Benchmark for C12H26S2 (P-1)

Volume: calculated: r²SCAN+rVV10 7.92 Å³/atom | measured: 8.85 Å³/atom (296 K, diffraction)